Simulation summary

Measurements on In2O3 (cubic bixbyite, Ia-3) find a band gap of 2.9 eV. With revTPSS, we obtain for In2O3 [#43] a theoretical band gap of 0.51 eV.

With HSE06@PBE, we obtain for Ge3N8Si3 [#6] (+1.5% uniaxial strain along [100]) a theoretical minimum direct band gap of 4.563 eV.

Calculations on Zr2VN3 [C2/m] (+2% biaxial strain in the (001) plane) with GGA-PBEsol yield a volume per atom of 11.3 Å³ per atom.

With SevenNet-l3i5 (machine-learned potential), we obtain for a sheet of MoTe4W (+0.75% biaxial strain in its plane) an energy difference ΔE with respect to the unstrained lattice of 0.978 meV atom⁻¹ and an average in-plane stress σ2D (+ tensile, − compressive) of 0.552 N/m.